compound	symmetry	functional	remark	ω_max(Γ) [cm⁻¹]	lab value
CaOsO4	I41/a	DFT-HSE06	without LO-TO splitting	899	-
Sr2LaRuO6	P-1, triclinic	DFT-r2SCAN	not the ground state; without LO-TO splitting	728	-
ordered Mg0.75Cd0.25O	P-43m, cubic	DFT-PBEsol	without LO-TO splitting	520	-
SrPtSeO6	P312, trigonal	MACE-MPA-0 (machine-learned potential)	without LO-TO splitting	609	-
Pd3Si	Pm-3m, cubic	HISS	without LO-TO splitting	250	-
cotunnite-type strontium hydride	Pnma, orthorhombic	DFT-r2SCAN	without LO-TO splitting	1081	-
AuPbAs	P3m1, trigonal	SevenNet-l3i5 (machine-learned potential)	without LO-TO splitting	120	-
wurtzite cadmium oxide	P6_3mc, hexagonal	DFT-PBEsol	without LO-TO splitting	436	CdO (rocksalt, Fm-3m): highest zone-centre phonon 262 cm⁻¹ (infrared measurements)